DFT results

When In3 P2 Sb1 (space group P3m1, #156) is calculated with PET-OMAD-S+D3(BJ) (machine-learned potential), the volume is 27 Å³/atom.

When As5 Ga6 P1 (space group P3m1, #156) is calculated with GGA-PBEsol, the volume is 22 Å³/atom.

We ran PBE+D3(BJ) on 3R-tungsten(IV) sulfide (space group R3m, #160) (+2% uniaxial deformation along [0001]) and found that its volume is 18 Å³/atom. As measured, unstrained WS2 (R3m) has a volume of 17.74 Å³/atom (diffraction).

When B2 IrAl (space group Pm-3m, #221) is calculated with r²SCAN, the volume is 13 Å³/atom.

We ran GGA-PBEsol on Hf2Zr3O10 (space group I4/mmm) (+2% biaxial strain in the (001) plane) and found that its volume is 11 Å³/atom.

We ran WC on tellurium (space group C2/m, #12) (remark: doubtful: it relaxed to a cell whose proportions differ from the given one's by over 8%) and found that its volume is 32 Å³/atom. In the lab, Te (P3121) shows a volume of 33.99 Å³/atom (diffraction).

We ran GGA-PBE on O2 W1 Zr1 (space group P-6, #174) (under 4 GPa pressure) and found that its volume is 12 Å³/atom.

We ran GGA-PBE on FeCoPdNi (space group Pmmm) and found that its volume is 12 Å³/atom.